Computed values

Compound, Symmetry, System, Functional, Remark, Result, measured
AlVLi2O4, -, "(100) surface slab, slab thickness of about 10 Å, indexed in the ordered cell, V atoms nearest the surface replaced with Cr", r2SCAN, -, magnetic moment 0.30 μB per atom, -
Ge3Sn3N8, "C2, monoclinic", "Sb incorporated on the Ge sublattice (Sb_Ge) (site 1 of 2), 1/6 substitution", r2SCAN, doubtful: it includes the strain energy of another functional's geometry, substitutional energy 2.55 eV, -
SnC3Si12, I-4m2, -, PBE, -, density of states N(E) averaged over approximately EF ± 0.4 eV 0.208 states/eV per atom, -
Na4SeS, "P4/mmm, tetragonal", -, revPBE, -, energy relative to the composition-weighted average of Na2S and Na2Se in their Fm-3m forms 4.315 meV atom⁻¹, -
M'-type yttrium orthotantalate, -, -, PBEsol, -, average volume per atom 12.1 Å³ per atom, volume = 12.22 Å³/atom (diffraction)
ZrTiN2, P4/mmm, "neutral Zr-on-Ti antisite, 32-atom cell", PBEsol, -, average outward relaxation of the first-neighbor shell around the defect 0.052 Å; maximum host-atom displacement 0.053 Å, -
Hg4CdS5, "I-4m2, tetragonal", "(100)-oriented surface, film thickness 8.5 Å", PBE, -, electron affinity 4.84 eV, -
NbTa2N3, "P-6m2, hexagonal", "neutral Nb antisite on the Ta site (Nb_Ta), periodic cell with 24 atoms", PBE, -, density of states N(E) averaged over approximately EF ± 0.4 eV 0.086 states/eV per atom, -
AgCa, "Cmcm, orthorhombic", "(001)-oriented surface, film thickness 18.3 Å", PBEsol, -, density of states N(E) averaged over approximately EF ± 0.2 eV 0.556 states/eV per atom, -
YSc2In3N6, C2/m, "(100) surface, 13.9 Å film", PBE, -, ionization potential 4.32 eV, -
β-trisilicon tetranitride, "P63/m, hexagonal", -, PBEsol, -, formation energy from the elements -1.26 eV atom⁻¹, "formation enthalpy = -828 kJ/mol (powder, 298.15 K, fluorine combustion calorimetry)"
Cr4FeCoB4, P4/m, -, PBEsol, -, calculated band-gap energy 0.00 eV, -